First-principles data

## orthorhombic BaI2 in Pnma, (001) surface, 5.4 Å film
GGA-PBE results
calculated smallest direct gap: 4.290 eV

## β-PtI₂ in P2₁/c, monoclinic, (001) face, film thickness 13.6 Å
HSE06@PBE results
calculated smallest direct gap: 1.373 eV

## tetragonal NaS₂ in I4̄2d, tetragonal
GGA-PBE results
calculated smallest direct gap: 2.021 eV

## orthorhombic AlIn₂P₂As in Imm2, orthorhombic, (010) face, film thickness 12.4 Å
HSE06 results
calculated smallest direct gap: 1.958 eV

## rhombohedral PbSnSTe in R3m, rhombohedral, (112̄0) face, film thickness 4.4 Å
LDA results
calculated smallest direct gap: 1.310 eV

## LiGaS2 in Pmn21
GGA-PBEsol results
calculated smallest direct gap: 1.515 eV
experimental value: LiGaS2 (Pna21): band gap 3.93 eV (300 K, optical absorption)

## Cd3SeTe2 in P3m1, (11-20) surface, 4.5 Å film
LDA results
calculated smallest direct gap: 1.857 eV

## rhombohedral Sb₂Se₃, two-dimensional (2D) nanosheet, 1-layer-thick film
r²SCAN+rVV10 results
calculated smallest direct gap: 1.027 eV
experimental value: bulk Sb2Se3 (phase not stated): smallest direct gap 1.17 eV (polycrystal, stoichiometric)

## monoclinic ordered Ge₀.₄Si₀.₆ in C2/m, monoclinic, (001) face, 5.3-Å-thick slab passivated with hydrogen
PBE0@PBE results
calculated smallest direct gap: 3.645 eV

## monoclinic CdGeI₄ in Pm, monoclinic, two-dimensional (2D) nanosheet, 1-layer-thick film
HSE06@PBE results
calculated smallest direct gap: 3.161 eV

## InGa2Al2As5 in R3m, (11-20) surface, 6.1 Å film
GGA-PBEsol results
calculated smallest direct gap: 0.444 eV

## orthorhombic Ca₂Ge, (010) face, film thickness 7.2 Å
HSE06 results
calculated smallest direct gap: 0.399 eV